Simulation summary

Task: estimate the hybrid DFT (HSE06) result for a freestanding sheet of Mo₃Se₅S.
Answer: calculated E_g (direct) 1.960 eV

Q: What does PET-OMAD-S (machine-learned potential) give for Al₂Y₂GeSi in C2/m (+3% biaxial strain parallel to (100))?
A: The volume per atom is 20.5 Å³/atom.

Q: What does DFT (r2SCAN) give for TiRuP in P-62m?
A: The density of electronic states g(E) within roughly 0.2 eV on either side of the Fermi level is 0.702 states/eV per atom.

Q: What does GW (G0W0 from PBE) give for PtZrGe in F4̄3m?
A: The calculated band gap E_g is 1.44 eV.

Measurements on TaC (Fm-3m) find a shear modulus of 216 GPa (room-temperature experiment of Brown et al. 1966), a Young's modulus of 560 GPa, a C11 of 550 GPa (B1, single crystal, neutron data) and a C12 of 150 GPa (B1, single crystal, neutron data).
Q: What does DFT-PBE give for rock-salt tantalum(IV) carbide in Fm3̄m?
A: The density of electronic states g(E) within roughly 0.2 eV on either side of the Fermi level is 0.319 states/eV per atom, the Fermi velocity averaged over the Fermi surface is 9.505 10⁵ m/s, the shear modulus (VRH average) is 223.7 GPa, the E_VRH is 546.9 GPa, the elastic modulus C11 is 732.5 GPa and the elastic modulus C12 is 126.1 GPa.

Q: What does HSE03 give for a freestanding sheet of InSbSTe₂?
A: The calculated band gap E_g is 0.82 eV.

Q: What does DFT-PBEsol give for Fe3Co2 in I4/mmm (+2.25% biaxial strain in the (001) plane, other dimensions held)?
A: The calculated band gap E_g is 0.00 eV.

Task: estimate the DFT (LDA) result for GeTiO₄ in F4̄3m (remark: doubtful).
Answer: hole conductivity effective mass (directional harmonic mean) 2.070 m0

Q: What does revPBE give for CuZr in Cmcm?
A: The density of electronic states g(E) within roughly 0.2 eV on either side of the Fermi level is 1.004 states/eV per atom and the energy per atom referenced to the Cm structure is 5.88 meV/atom.

Task: estimate the DFT-PBEsol result for HfTi3Si4 in Pm (+2% biaxial strain in the (001) plane).
Answer: density of electronic states g(E) within roughly 0.2 eV on either side of the Fermi level 0.303 states/eV per atom, E_strain 10.06 meV/atom and average in-plane stress (tensile positive) 5.502 GPa

Q: What does PBE+D3(BJ) give for Re₂S₃Se in P3m1?
A: The ρ_calc is 8.720 g/cm3, the mean nearest-neighbour distance is 2.415 Å, the unit-cell edge length a is 3.143 Å, the c-axis lattice parameter is 12.19 Å and the Re-site bond length averaged over the 6 nearest neighbours is 2.436 Å.

Q: What does DFT-PBEsol give for Al₂Ga₂GeO₈ in C2/m (under uniaxial strain of +1% in the [010] direction, other dimensions fixed)?
A: The hole conductivity effective mass (directional harmonic mean) is 2.831 m0, the E_strain is 1.153 meV/atom and the axial stress under uniaxial loading (tensile positive) is 3.736 GPa.

Q: What does PBE+U give for MnNaCs₂F₆ in C2/m?
A: The unit-cell edge length a is 11.21 Å, the b-axis lattice constant is 6.287 Å, the c-axis lattice parameter is 10.98 Å and the β (conventional cell) is 109.2 °.

Q: What does DFT (LDA) give for simple cubic elemental antimony (at 2 GPa)?
A: The Fermi velocity averaged over the Fermi surface is 16.42 10⁵ m/s.

Task: estimate the DFT-PBEsol result for InMn₂CuTe₄ in I4̄2m.
Answer: average electron effective mass 0.70 m0

Task: estimate the r2SCAN+rVV10 result for Ni4SiGe3 in Pm (+3.6% shear strain between [001] and [010]).
Answer: density of electronic states g(E) within roughly 0.2 eV on either side of the Fermi level 0.280 states/eV per atom